wurtzite ZnO [P63mc] by DFT-LDA -> G_VRH 40.27 GPa, modulus of elasticity (Hill average) 111.3 GPa, C11 214.3 GPa, C12 136.3 GPa, C13 121.9 GPa, C33 233.4 GPa [experimental value: shear modulus 45 GPa (hexagonal, polycrystal, 293 K), Young's modulus 124 GPa (wurtzite), C11 209.7 GPa (single crystal, 300 K), C12 121.1 GPa (zincite, single crystal, 298 K), C13 106.1 GPa (300 K), C33 210.9 GPa (single crystal, 300 K)]
orthorhombic CeAuSbBi [Pmm2] by MACE-MPA-0 (machine-learned potential) -> atomic volume 26.1 Å^3/atom
orthorhombic PdAg2Sr [Cmcm] by GGA-PBEsol -> density of states N(E) averaged over approximately EF ± 0.4 eV 0.350 states/eV per atom
hexagonal YSiGe [P6/mmm], 1 + 1 superlattice by GGA-PBEsol -> density of states N(E) averaged over approximately EF ± 0.4 eV 0.473 states/eV per atom
CuAl2-type Ta2Ni [I4/mcm] by LAK -> formation enthalpy -0.22 eV/atom
Co2AsTe2, nanosheet, two layers, turned 180°, Te over Co by HSE06+D3(BJ) (remark: doubtful) -> WF 5.02 eV
rock-salt MnO by GGA-PBEsol (remark: not the ground state) -> net spin moment 2.25 μB/atom
monoclinic ordered BaZn0.5Hg0.5O2 [P2/m], 1 + 1 superlattice by RS-DDH -> E_onset (α = 10 μm⁻¹) 5.525 eV, R(589 nm) 7.739 %, n at 589 nm 1.771, optical constant k at λ = 589 nm 0.000, n at 193 nm 2.066, optical constant k at λ = 193 nm 0.450
hexagonal NiPtFe4 [P6/mmm] by PBEsol+DMFT -> highest long-lived on-site d-electron moment in the paramagnetic (PM) phase 1.734 μB, largest instantaneous d-electron local moment 2.337 μB
trigonal ordered Hg0.75Zn0.25Se0.25S0.25Te0.5 [P3m1], 2 + 2 superlattice by r²SCAN -> R(589 nm) 29.33 %, n at 589 nm 3.237, optical constant k at λ = 589 nm 0.609, n at 193 nm 1.841, optical constant k at λ = 193 nm 1.980
fluorite-type Al2Au by DFT-LDA -> density of states N(E) averaged over approximately EF ± 0.4 eV 0.299 states/eV per atom
Zn2InGaP2O2 [Pm], 1 + 1 superlattice by DFT-LDA (remark: doubtful: it includes the strain energy of another functional's geometry) -> formation enthalpy -0.82 eV/atom